Simulation summary

CaSbO3 (space group R-3), [11-20]–[0001] shear strain: +4.5% by DFT-r2SCAN → calculated lowest direct bandgap 2.264 eV
TaTi3C4 (space group Pm-3m) by DFT-PBEsol → density of states N(E) averaged over approximately EF ± 0.2 eV 0.220 states/eV per atom, G_VRH 205.5 GPa, E_VRH 498.6 GPa, elastic modulus C11 599.3 GPa, elastic modulus C12 134.8 GPa, elastic modulus C44 189.4 GPa
TaCrNb2C4 (space group C2/m) by DFT-PBEsol → magnetic moment 0.18 μ_B/atom
TaRu (space group Cmcm) by DFT-r2SCAN → mean atomic volume 16.1 Å³/atom; vs observed: TaRu (P4/mmm): volume = 15.37 Å³/atom (diffraction)
Cs2Sr2PAs (space group P4mm), under biaxial strain of -2.25% in the (001) plane, other dimensions fixed by DFT-PBEsol → calculated electronic band gap 1.33 eV
ErZrCo2 (space group Fm-3m), +3% biaxial strain in the (110) plane, other dimensions held by HISS → magnetic moment 1.08 μ_B/atom
CuNiS2 (space group P63/mmc) by DFT-PBEsol → mean atomic volume 15.9 Å³/atom
W3Se4STe (space group Cm), at 1 GPa by optPBE-vdW → mean atomic volume 21.6 Å³/atom
InGa2Sc3N6 (space group Amm2), -2% isotropic strain within the (001) plane by DFT-PBEsol → me* 0.11 m_e
Sb2O5 (space group Cmmm) by SevenNet-0 (machine-learned potential) → energy difference ΔE with respect to the C2/c phase 87.56 meV/atom
BaAuP (space group P-6m2), +0.5% uniaxial strain along [0001] by DFT (LDA) → mean atomic volume 24.5 Å³/atom
Mg3Cu3Bi4 (space group P-43m) by r2SCAN+D3(BJ) (remark: doubtful) → density of states N(E) averaged over approximately EF ± 0.2 eV 0.368 states/eV per atom
Mn2Fe3Pd2 (space group I4mm) by DFT-r2SCAN (remark: doubtful: the cells may be in different spin or electronic states, so their differences needn't come from the stated change) → magnetic moment 1.76 μ_B/atom
BaIrGeO6 (space group P312), +1% isotropic strain within the (0001) plane by DFT-HSE06 → magnetic moment 0.33 μ_B/atom
W2RuB2 (space group P4/mbm) by DFT (LDA) (remark: doubtful: it includes the strain energy of another functional's geometry) → formation energy per atom -0.27 eV/atom
Mn4NiC2As (space group P-6m2), -0.8% isotropic strain within the (11-20) plane by DFT-PBEsol → magnetic moment 1.02 μ_B/atom
VSnTeS2Se (space group Cm) by DFT (LDA) → density of states N(E) averaged over approximately EF ± 0.4 eV 0.617 states/eV per atom, degree of spin polarisation around EF 31.33 %, highest spin moment of any atom 0.938 Bohr magnetons
ScMnPd2 (space group P4/mmm) by DFT-PBEsol → elastic modulus C12 91.41 GPa, elastic modulus C13 127.0 GPa, elastic modulus C33 216.1 GPa, elastic modulus C44 79.27 GPa, highest spin moment of any atom 3.605 Bohr magnetons, spin-orbit-induced magnetic anisotropy energy (positive for an easy axis) -0.049 meV/atom
AgPd2Zn (space group Fm-3m), initial space group: Fm-3m by rMS-RPBEl → formation energy per atom -0.29 eV/atom
UCo2Ge2 (space group I4/mmm) by OFR2 (remark: doubtful) → calculated electronic band gap 0.00 eV; vs observed: band gap = 0 eV (LT, ThCr2Si2 type, a metal, no gap)
Sc6TeO12 (space group R-3), at 12 GPa by GLLB-SC → calculated lowest direct bandgap 6.588 eV
Ba2CaRuSe6 (space group I4/m), +2.4% isotropic strain within the (001) plane by SOGGA → magnetic moment 0.11 μ_B/atom
VSn2S5Se (space group P3m1) by r2SCAN+rVV10 → density of states N(E) averaged over approximately EF ± 0.2 eV 0.176 states/eV per atom, degree of spin polarisation around EF 87.94 %, highest spin moment of any atom 1.381 Bohr magnetons
wolframite-type GaTaO4 by DFT-r2SCAN → me* 0.93 m_e